DFT results

2H-AlP, +3% uniaxial strain along [1-100], other dimensions held; GGA-PBEsol; computed smallest direct gap: 1.988 eV [experiment: unstrained AlP (zincblende, F-43m): smallest direct gap 3.62 eV (300 K, excitonic gap, photoluminescence)]
trigonal AsAl3B2N6 (space group No. 156), at 1.5 GPa; r2SCAN+rVV10 (remark: doubtful); density of states within about 0.4 eV of the Fermi level: 0.216 states/eV per atom
orthorhombic AuNiAl4 (space group No. 66); GGA-PBEsol (remark: doubtful: the average over energy may be far from the value at the Fermi level itself, and can even change the other way); density of states within about 0.4 eV of the Fermi level: 0.395 states/eV per atom
trigonal Pb2SnS3 (space group No. 164); SevenNet-0 (machine-learned potential); elastic constant C44: 33.75 GPa; Poisson's ratio (Hill average): 0.314; longitudinal speed of sound in a polycrystal: 3.455 km/s; transverse speed of sound in a polycrystal: 1.800 km/s; elastic Debye temperature: 201.4 K
paraelectric hexagonal YMnO3, +2% biaxial strain in the (10-10) plane; GGA-PBE; volume: 13.0 Å³ per atom [experiment: unstrained YMnO3 (P63cm): volume 12.49 Å³/atom (diffraction)]
InC (space group P63mc); LDA (remark: without LO-TO splitting); highest zone-center phonon frequency: 583 cm⁻¹
orthorhombic ordered Sn0.5Si0.5O2 (space group No. 65), -1% biaxial strain in the (001) plane; SCAN; computed smallest direct gap: 3.043 eV
CdAlS2Cl (space group P2/m), at 1.5 GPa; LDA; mean electron effective mass: 0.25 electron masses